Computed values

[PW91] rhombohedral ordered ZnS0.5Se0.5 (R3m), +2.4% [0001] uniaxial strain: atomic volume = 22.0 Å³/atom
[rigid-ion Morse (force field)] cubic ZrBaO3, -2.4% [001] uniaxial strain: atomic volume = 14.6 Å³/atom; vs measured: unstrained ZrBaO3 (Pm-3m): volume = 14.73 Å³/atom (diffraction)
[MACE-MPA-0 (machine-learned potential)] InScO3 (P3m1), +1.2% biaxial strain in the (11-20) plane: atomic volume = 12.4 Å³/atom
[PET-OMat-S (machine-learned potential)] HfTi3N4 (Cmmm), +0.75% shear strain between [100] and [010]: strain energy per atom = 0.202 meV atom⁻¹, shearing stress = 0.894 GPa
[GFN1-xTB (tight binding)] wurtzite GaP, +1.5% strain along the [1-100] axis, no transverse cell relaxation: strain energy per atom = 1.923 meV atom⁻¹, σ_uniaxial (tensile > 0) = 1.816 GPa
[PET-OMat-S (machine-learned potential)] rhombohedral FeCo (R-3m), initial space group R-3m: formation energy per atom = 0.07 eV/atom
[r2SCAN meta-GGA] rhombohedral In2Sc5YN8 (R3m), +3% [11-20] uniaxial strain (remark: doubtful): m_e* = 0.56 m₀
[r2SCAN meta-GGA] MgTiO3 (Pm-3m), at 8 GPa: lowest ω_opt(Γ) (< 0 if imaginary) = -254.6 cm-1
[r2SCAN meta-GGA] cubic ZrH2 (Fm-3m), cell parameters taken from TiH2: theoretical band-gap energy = 0.00 eV
[DFT (PBEsol)] orthorhombic Al2NiLa (Cmmm), +1.5% (001) biaxial strain, out-of-plane dimension fixed: D(E) averaged from about 0.2 eV below to about 0.2 eV above E_F = 0.799 states/eV per atom, strain energy per atom = 5.805 meV atom⁻¹, ⟨σ_∥⟩ (tension positive) = 3.001 GPa
[PET-OMat-S (machine-learned potential)] Be4AgZn (F-43m): atomic volume = 10.4 Å³/atom
[SCAN] orthorhombic ordered Sn0.5Si0.5O2 (Cmmm): directionally averaged hole effective mass (harmonic mean) = 1.396 m₀
[r2SCAN meta-GGA] orthorhombic PtIrGe2 (Pmn2_1), at 12 gigapascals: D(E) averaged from about 0.2 eV below to about 0.2 eV above E_F = 0.129 states/eV per atom
[PBE+D3] PbCdO2, isolated sheet, -1% equibiaxial in-plane strain: directionally averaged hole effective mass (harmonic mean) = 0.636 m₀, strain energy per atom = 1.628 meV atom⁻¹, average in-plane stress (tensile positive) = -0.574 N/m
[DFT-LDA] trigonal ordered TaTe0.25Se1.75 (P3m1): D(E) averaged from about 0.4 eV below to about 0.4 eV above E_F = 0.671 states/eV per atom
[PET-OMAD-S (machine-learned potential)] monoclinic ordered Hf0.5Ti0.5C (C2/m), (100) plane strained biaxially by +2.4%: atomic volume = 11.5 Å³/atom